Calculated properties

We ran mBEEF on NaSnSb (space group R3m) and found that its calculated direct band gap is 0.353 eV.

We ran GGA-PBEsol on Rb2YSbTe4 (space group #10) and found that its lowest zone-center optical phonon frequency (negative if imaginary) is 37.63 cm⁻¹, its mean electronic dielectric constant ε∞ is 9.239 and its long-wavelength index of refraction (isotropic average) is 3.040.

We ran DFT-LDA on TaHf2W3 (space group P4/mmm) and found that its cell volume per atom is 17.0 Å^3/atom.

When TiIrZnAl (space group #216) is calculated with GGA-PBEsol, the cell volume per atom is 14.1 Å^3/atom.

We ran PBEsol+D3 on Ba2HgP2 (space group #139) and found that its formation energy is -0.79 eV per atom.

When Mo4RhPt3 (space group Amm2) is calculated with r²SCAN+SOC, the calculated band gap is 0.00 eV.

When Li2ZnSi (space group F-43m) is calculated with HSE, the calculated direct band gap is 1.719 eV.

When Pd2CuAs (space group #225) is calculated with HSE, the D(E) averaged from about 0.2 eV below to about 0.2 eV above EF is 0.300 states/eV per atom and the mean carrier speed at the Fermi energy is 8.801 10⁵ m/s.

When SrCo3O4 (space group #123) is calculated with PBEsol+SOC, the calculated band gap is 0.00 eV.

We ran HSE on AuAgF6 (space group R-3) (remark: doubtful: two programs disagree under PBEsol) and found that its a-axis length is 5.773 Å. In experiments on it, a = 5.284, c = 15.045 Å (299 K, synchrotron powder XRD).

When Hg2Be4S3Se3 (space group #156) is calculated with GGA-PBEsol, the formation energy is -0.60 eV per atom.

When SrAg2Se2 (space group #164) is calculated with BLYP, the hole effective mass (harmonic mean over directions) is 0.252 m_0.

We ran r²SCAN on orthorhombic OsB2 (space group Pmmn) and found that its cell volume per atom is 9.1 Å^3/atom. Experiment gives OsB2 (Pmmn) a volume of 9.14 Å³/atom (diffraction).

When L21 Co2FeAl (-2% biaxial strain in the (001) plane) is calculated with HSE, the net magnetic moment μ is 1.25 μ_B/atom. Experiment gives unstrained Co2FeAl (Fm-3m) a saturation moment per atom of 1.35 μB (polycrystal, 4.2 K, SQUID magnetometry).

We ran r²SCAN on CaAgZnSi2 (space group #119) (-1.5% biaxial strain in the (001) plane) and found that its cell volume per atom is 18.0 Å^3/atom.

When K2Na2GeO4 (space group C2/m) is calculated with SevenNet-l3i5+D3(BJ) (machine-learned potential), the shear modulus (VRH average) is 16.28 GPa, the E_Hill is 43.80 GPa, the polycrystalline Poisson's ratio ν (Hill average) is 0.345, the longitudinal acoustic velocity (polycrystalline average) is 4.558 km s⁻¹, the aggregate shear-wave velocity VS is 2.219 km s⁻¹ and the Debye temperature derived from elastic moduli is 304.0 K.

We ran r²SCAN on ZrTiAg (space group #107) (+2% uniaxial strain along [100], other dimensions held) and found that its average nearest-neighbour interatomic distance is 2.884 Å, its shortest center-to-vertex distance in the Ti coordination polyhedron is 2.840 Å and its longest Ti–X distance (X = first-shell neighbor) is 3.187 Å.

When Na5LiTePo2 (space group Imm2) is calculated with optB88-vdW, the calculated band gap is 1.48 eV.

When HfTi2Zn3 (space group #123) is calculated with r²SCAN (remark: without LO-TO splitting), the highest-frequency Γ mode without LO–TO splitting is 249 cm⁻¹.

When LaAlOTe2 (space group #29) is calculated with r²SCAN, the cell volume per atom is 25.7 Å^3/atom.

When PtSi4C4Sn (space group #156) is calculated with PET-OMat-S (machine-learned potential), the cell volume per atom is 13.0 Å^3/atom.

We ran HSE on ZrTa2C (space group #65) (+2% biaxial strain in the (001) plane) and found that its lowest zone-center optical phonon frequency (negative if imaginary) is 120.3 cm⁻¹.

When AuCoP (space group #129) is calculated with GGA-PBEsol, the cell volume per atom is 13.5 Å^3/atom.

When Mg6AgSn (space group #123) is calculated with rMS-RPBEl, the cell volume per atom is 21.8 Å^3/atom.